Calculated properties

Within MVS, cubic Np3Se4 (No. 220) is found to have a magnetic moment per atom of 1.85 μB/atom. tetragonal ordered PtIn0.75Al0.25 (No. 139) was studied in GGA-PBEsol, where its DOS near EF (about ±0.2 eV) equals 0.373 states/eV per atom. Within PBEsol+SOC, tetragonal MnAl2B2 (No. 127) is found to have a magnetic moment per atom of 0.15 μB/atom. Within MACE-MPA-0 (machine-learned potential), cubic Ti6Ga2S (No. 225) is found to have a frequency of the lowest Γ-point optical mode (negative values denote imaginary frequencies) of 55.73 cm⁻¹. orthorhombic CsRbNiCl5 (No. 44) was studied in r²SCAN, where its cell volume per atom equals 31.3 Å3/atom. hexagonal RuCo3 (No. 187) was studied in HSE12s, where its magnetic moment per atom equals 1.89 μB/atom. monoclinic C10H8As3O6Nb (No. 5) was studied in HSE06+D3, where its cell volume per atom equals 14.2 Å3/atom. Within GGA-PBEsol, Zr3V3Ir2 (Pmm2) is found to have a formation energy per atom of -0.32 eV per atom. Within MACE-MPA-0 (machine-learned potential), cubic Ca2TiSnO6 (No. 225) (remark: without LO-TO splitting) is found to have a maximum zone-center phonon frequency (no LO-TO splitting) of 834 cm⁻¹. HfTiTa2Si4 (Pmmm) was studied in r2SCAN+SOC, where its cell volume per atom equals 15.7 Å3/atom. trigonal HfTi2S4Se2 (No. 164) (lattice fixed to that of HfZr2S4Se2) was studied in rev-vdW-DF2, where its calculated energy band gap equals 0.22 eV. Within rVV10+SOC, C54 TiGe2 (Fddd) (+0.5% biaxial strain in the (010) plane) is found to have a cell volume per atom of 16.7 Å3/atom. Experimentally, unstrained TiGe2 (Fddd) has a volume of 15.97 Å³/atom (diffraction). Within rev-vdW-DF2, tetragonal CaMgPF (No. 129) is found to have a frequency of the lowest Γ-point optical mode (negative values denote imaginary frequencies) of 74.09 cm⁻¹. hexagonal RhAl3 (No. 194) was studied in r²SCAN, where its bulk elastic modulus equals 149 GPa. Within HSE, rhombohedral Sc6TeO12 (No. 148) is found to have a unit cell dimension a of 9.259 angstrom, a cell length c of 8.737 angstrom, a density of 4.525 g/cm³ and a nearest-neighbor distance averaged over all atoms of 1.993 angstrom. Experimentally, it has a = 9.245, c = 8.734 Å (rhombohedral, 298 K, powder XRD). monoclinic Rh2NiCu2Al5 (No. 8) was studied in SevenNet-l3i5 (machine-learned potential), where its bulk elastic modulus equals 136 GPa. Within r²SCAN, trigonal Cd3Zn3Se5Te (No. 156) (biaxial ε∥ = +0.8%, (0001) plane) is found to have a strain energy Es of 0.847 meV per atom and an average in-plane stress (σxx + σyy)/2 (tensile > 0) of 0.737 GPa. trigonal SrNiTeO6 (No. 149) was studied in GGA-PBEsol, where its calculated lowest direct bandgap equals 1.153 eV. Within PET-MAD-S 1.6 (machine-learned potential), monoclinic TiAu4 (No. 12) is found to have a frequency of the lowest Γ-point optical mode (negative values denote imaginary frequencies) of 66.73 cm⁻¹. orthorhombic gallium oxybromide (No. 59) was studied in r2SCAN+D3(BJ), where its bulk elastic modulus equals 46 GPa. Within HSE06+D3(BJ), laitakarite (Bi4Se3) (uniaxial [0001] strain of +2.4%) is found to have a strain energy Es of 1.888 meV per atom and a uniaxial stress (tension positive) of 0.851 GPa. tetragonal TiNi2Al (No. 123) was studied in PBEsol+DMFT, where its calculated energy band gap equals 0.00 eV. In experiments on TiNi2Al (Heusler, Fm-3m), the band gap is 0 eV (a metal, no gap). Within GGA-PBEsol, monoclinic ordered Sr0.5Ca1.5ZnNAs (No. 6) is found to have an absorption edge at α = 10 μm⁻¹ of 2.043 eV, a spectral reflectance at 589 nm of 39.85 %, a 589 nm refractive index of 4.312, an absorption index k at 589 nm of 0.677, a 193 nm refractive index of 1.463 and an absorption index k at 193 nm of 1.812. Within DFT-LDA, trigonal Rb2AlF6 (No. 164) (at a pressure of 15 GPa) is found to have a DOS near EF (about ±0.2 eV) of 1.349 states/eV per atom.